[LDA] PbCaRu2O6 (I-42m) (remark: doubtful: it includes the strain energy of another functional's geometry): ΔH_f = -1.68 eV atom⁻¹
[PBE+D3(BJ)] lithium zinc phosphide (LiZnP), film, in (110) orientation,, ca. 14 Å thick: electron affinity χ = 3.02 eV
[PBEsol] rhenium tungsten oxide (Re2WO9) (P-3m1, #164): atomic volume = 13.2 A^3/atom
[r²SCAN] Hf5CN4 (R-3m): cell length a = 3.212 angstrom, cell parameter along the c axis = 39.23 angstrom
[PBE] fcc cobalt: atomic volume = 10.9 A^3/atom [expt.: volume = 11.17 Å³/atom (diffraction)]
[rev-vdW-DF2] 1T-vanadium disulfide, two-dimensional structure, N = 4 layers: theoretical E_g = 0.00 eV
[PBE+D3(BJ)] trigonal tellurium, neutral lithium interstitial, simulation box of 27 atoms: largest atomic shift in the host crystal = 0.198 angstrom
[PBEsol] ThFe2CSi (Cmcm), neutral Th vacancy, 30-atom cell: average outward relaxation of the first-neighbor shell around the defect = 0.025 angstrom, largest atomic shift in the host crystal = 0.229 angstrom
[PBE] titanium monosilicide (TiSi) (Cmmm, #65), neutral titanium-site vacancy, simulation box of 32 atoms: density of states N(E) averaged over approximately E_F ± 0.4 eV = 0.671 states/eV per atom
[HSE06] ordered Sc0.5Al0.5N(11-20) (P3m1, #156), 6.7 Å thick layer: theoretical lowest direct band-gap energy E_dir = 3.212 eV
[r2SCAN+D3(BJ)] ordered Sb2Se0.5Te2.5 (C2/m, #12), two-dimensional structure, N = 2 layers: average nearest-neighbor distance = 2.996 angstrom, thickness between the outermost atoms = 17.65 angstrom, mean interlayer d-spacing = 10.29 angstrom
[r²SCAN] B20 nickel monosilicide (P2_13, #198), arsenic dopant on a silicon site, 1 in every 16 substituted (remark: doubtful: the average over energy may be far from the value at the Fermi level itself, and can even change the other way): density of states N(E) averaged over approximately E_F ± 0.4 eV = 0.351 states/eV per atom
[PBEsol] silica (SiO2) (Pna2_1, #33): cell length a = 5.101 angstrom, b lattice parameter = 7.067 angstrom, cell parameter along the c axis = 5.060 angstrom
[PBEsol] tungsten (W) (Im-3m, #229): cell length a = 3.155 angstrom, ρ_calc = 19.45 g/cm³, average nearest-neighbor distance = 2.732 angstrom, mean separation ⟨d⟩ between tungsten and its 8 closest neighbors = 2.732 angstrom [expt.: a = 3.16 Å (bcc, 298 K), density = 19.3 g/cm³ (bcc, wire)]
[SevenNet-l3i5 (machine-learned potential)] O'3-NaNiO2 (C2/m), (100) surface, 5.0 Å film: surface energy γ = 1.09 J/m^2
[PBE] hawleyite (cadmium sulfide), (110)-oriented surface, 12.4 Å thick layer (remark: doubtful: it includes the strain energy of another functional's geometry): surface energy γ = 0.35 J/m^2
[LDA] Mo3S5Se (Cm, #8), two-dimensional structure, N = 2 layers: cleavage energy = 0.35 J/m^2
[PBE] corundum-type indium oxide(0001), 7.3 Å thick layer: E_vac − E_VBM = 6.59 eV [expt.: In2O3 (Ia-3): ionisation energy = 8.15 eV]
[PBE] Ba3NBi(10-10) (P6_3/mmc, #194), 13.5 Å thick layer: average nearest-neighbor distance = 2.905 angstrom, separation of the film's two opposite outermost atomic planes = 10.90 angstrom, shortest interatomic contact = 2.626 angstrom
[PBEsol] PdNiSi2 (P21), (001) surface, 9.3 Å film: average nearest-neighbor distance = 2.381 angstrom, separation of the film's two opposite outermost atomic planes = 7.315 angstrom, shortest interatomic contact = 2.326 angstrom
[LDA] cadmium mercury sulfide (Cd5HgS6) (Pm, #6), neutral cadmium-site vacancy (site 3 of 5), simulation box of 24 atoms (remark: doubtful): net spin magnetic moment per cell = 0.156 μ_B, largest atomic spin magnetic moment = 0.055 μ_B
[PBE] iron cobalt boride (FeCoB) (Ima2, #46), (010)-oriented surface, 5.0 Å thick layer: vacuum work function = 3.86 eV
[HSE06@PBE] HfO2 (Pca21), (100) surface, 7.8 Å film (remark: doubtful: a label or description may not fit the structure that was computed): E_vac − E_VBM = 8.45 eV
[PBE] rutile titanium dioxide(110), 13.1 Å thick layer: E_vac − E_VBM = 7.36 eV [expt.: ionisation energy = 8.2 eV ((110) face)]